Simulation summary

- InS (space group Pnnm, #58): MACE-MPA-0 (machine-learned potential) volume 25 Å³ per atom; vs measured: volume 23.29 Å³/atom (diffraction)
- CaRuSi2 (space group P4/mmm, #123): optB88-vdW volume 17 Å³ per atom
- CdInGaSe2Te2 (space group C2, #5), +1.2% uniaxial strain along [001]: AM05 volume 31 Å³ per atom
- Ga2S2Te (space group I4_1md, #109), +1.5% uniaxial strain along [100]: PET-OMAD-S (machine-learned potential) volume 25 Å³ per atom
- Si3Ge2Sn (space group I-4m2, #119), at 1 GPa: r2SCAN volume 23 Å³ per atom
- Sc3Al2AgSe8 (space group R3m, #160): PBEsol volume 23 Å³ per atom
- post-perovskite MgGeO3 (space group Cmcm): TPSS volume 9 Å³ per atom; vs measured: MgGeO3 (C2/c): volume 10.88 Å³/atom (293 K, diffraction)
- Tl2Se3 (space group C2/c, #15): PBEsol volume 27 Å³ per atom
- ScCo3B2 (space group P6/mmm, #191), +1% uniaxial strain along [11-20]: TM volume 10 Å³ per atom; vs measured: unstrained ScCo3B2 (P6/mmm): volume 10.23 Å³/atom (diffraction)
- ordered K0.5Rb0.5AlS2 (space group Pm, #6): r2SCAN volume 31 Å³ per atom
- Ba2HfO4 (space group Pbam, #55): r²SCAN+rVV10 volume 17 Å³ per atom
- Ta3Sc2Zn (space group P4/mmm, #123): r²SCAN+SOC volume 19 Å³ per atom
- Ba4RhAsBrCl (space group P2/m, #10): PET-MAD-S 1.6 (machine-learned potential) volume 36 Å³ per atom
- ordered Mg0.25Cd0.25Zn0.5S (space group P-42m, #111), -1% biaxial strain in the (001) plane: r2SCAN volume 22 Å³ per atom
- CaCo2Si2 (space group I4/mmm, #139): HSE06 volume 15 Å³ per atom
- TlScF6 (space group R-3), +3.6% uniaxial strain along [0001]: PET-MAD-S 1.6 (machine-learned potential) volume 15 Å³ per atom